Simulation summary

Compound  Symmetry  System  Method  Remark  Result  measured
(110)-oriented Sr$_5$MgIn$_4$ surface  P4/mmm  d$_{slab}$ = 11.4 Å  GGA-PBEsol  doubtful  average DOS within approximately ±0.2 eV of the Fermi level 0.702 states/eV per atom  -
Ca2CdSb2  Pnma  (010) surface, 9.2 Å film  AM05  doubtful: it includes the strain energy of another functional's geometry  surface energy 0.8 J/m²  -
(100)-oriented Ca$_2$Pd$_2$Bi surface  C2/c  d$_{slab}$ = 14.6 Å  r²SCAN+SOC  -  work function 2.9 eV  -
Li$_4$SiGeS$_6$  Cm  -  r2SCAN meta-GGA  -  electron effective mass 0.49 mₑ  -
(100)-oriented Sr$_4$Au$_2$N surface  I4/mmm  d$_{slab}$ = 5.1 Å  HSE06 hybrid DFT  -  work function 2.5 eV  -
In$_2$Ga$_5$Sb$_7$  I-4m2  Cd at the Ga position (Cd$_\text{Ga}$) (site 1 of 3), 1/10 substitution  PET-MAD-S 1.6 (machine-learned potential)  -  substitution energy E$_{sub}$ 0.4 eV  -
(110)-oriented HfZrRuRh surface  F-43m  d$_{slab}$ = 6.9 Å  HISS+SOC  doubtful: it includes the strain energy of another functional's geometry  surface energy 2.0 J/m²  -
CdCu$_2$O$_3$  Pmmn  -  SevenNet-0 (machine-learned potential)  -  formation enthalpy -0.7 eV per atom  -
YbBi$_2$O$_4$I  P4/mmm  S at the O position (S$_\text{O}$), 1/16 substitution  GAM  -  average DOS within approximately ±0.4 eV of the Fermi level 0.615 states/eV per atom  -
Ge$_6$C  C2/m  P at the Ge position (P$_\text{Ge}$) (site 5 of 6), 1/24 substitution  GGA-PBEsol  -  substitution energy E$_{sub}$ 0.0 eV  -
(100)-oriented USbTe surface  P4/nmm  d$_{slab}$ = 4.2 Å  GGA-PBEsol  -  theoretical band gap 0.0 eV  bulk USbTe (P4/nmm): band gap = 0 eV (a metal, no gap)
(110)-oriented chalcopyrite AgGaS$_2$ surface  -  d$_{slab}$ = 8.0 Å  PET-OMAD-S (machine-learned potential)  -  surface energy 0.4 J/m²  -